Computed values

Compound; Symmetry; Case; Functional; Remark; Theoretical energy gap [eV]; experimental value
high-pressure clinoenstatite (MgSiO₃); -; -2.25% biaxial strain in the (001) plane, other dimensions held; SCAN0; -; 8.04; unstrained MgSiO3 (enstatite, Pbca): band gap 8.8 eV (300 K, normal-incidence specular reflectance)
Li₂ScMnSe₄; #10; -; M06-SX; -; 0.00; -
MgSb₂O₆; #162; -; r²SCAN0; -; 5.48; MgSb2O6 (P42/mnm): optical gap 4.05 eV (the middle of three measurements from 3.86 to 4.3 eV, at an unstated temperature)
RbIn2ClBr2; I4/mmm; on the lattice of KIn2ClBr2; GW (G₀W₀@r²SCAN); -; 2.90; -
ScCoPtAg; #47; -; DFT-r2SCAN; -; 0.00; -
PbZnS₂; #31; -; HSEsol; -; 0.96; -
In2Sb2TeS3Se2; Pm; -; rVV10; -; 0.74; -
Y₂ZrN₃; #164; at 16 GPa; DFT-r2SCAN; -; 0.00; -
ordered Sr₀.₅Ca₀.₅Te; #123; -; DFT (LDA); -; 1.58; -
wurtzite GaN; -; -2.4% uniaxial strain along [1-100]; N12-SX; -; 3.40; unstrained GaN (P63mc): band gap 3.39 eV (bulk)
SrPdBi₂O₆; #146; -; DFT-HSE06; -; 2.19; -
GeC2N4; Pn-3m; -; DD-r²SCANH; -; 7.92; -
NOClF4; I4cm; at 3 GPa; r²SCAN+D3(BJ); -; 2.55; -
Ca2CoPt3; R-3m; -; HISS; not the ground state; 0.00; -
Ge₂S₃; #148; -; DFT-HSE06; -; 0.84; -
Ni₆CoSb; #187; -; DFT-HSE06; -; 0.00; -
8H-ZnS; -; -0.8% biaxial strain in the (11-20) plane; r²SCAN+D4; -; 2.75; unstrained ZnS (8H, P63mc): band gap 3.83 eV
MgAgAl₄; #12; -; WC; -; 0.00; -
Sc₂GaN₃; #71; +2.4% biaxial strain in the (001) plane; DFT-PBEsol; -; 0.80; -
ordered Cd₀.₇₅Zn₀.₂₅S₀.₇₅Te₀.₂₅; #6; -; PBEsol+SOC; -; 0.54; -
BiTaO₄; #141; -; MS1; -; 3.11; BiTaO4 (phase not stated): band gap 2.7 eV
YN; #194; +3% shear strain between [1-100] and [11-20]; r²SCAN+rVV10; -; 1.10; unstrained YN (Fm-3m): band gap 1.5 eV
Ag₂AlBO₄; #82; -; DD-r²SCANH+SOC; -; 3.43; -
Sr₂Au; #58; +1.2% biaxial strain in the (010) plane; r²SCAN+SOC; -; 0.00; -
ZnMoO₄; #14; -1.5% biaxial strain in the (001) plane; DFT-HSE06; -; 5.81; unstrained ZnMoO4 (P2/c): band gap 3.17 eV (powder, diffuse reflectance)
GaWO4F; P4/nmm; -; EV93; -; 3.87; -
ceria (CeO₂); -; -; DFT-HSE06; -; 3.63; band gap 3.2 eV (bulk)
MgHg₂BeZn₂S₆; #8; -; DFT-HSE06; -; 2.25; -
AuLiCuPSe₄; #82; -; SCAN0; -; 2.31; -
Li₄OBrI; #107; -; TASK; -; 6.85; -
Mg2HgZn5Se8; P3m1; on the lattice of Mg2HgZn5S8; HISS; -; 2.35; -
CsI; #194; -; DFT-HSE06; -; 4.59; CsI (phase not stated): band gap 6.2 eV (Tl-activated, approximate)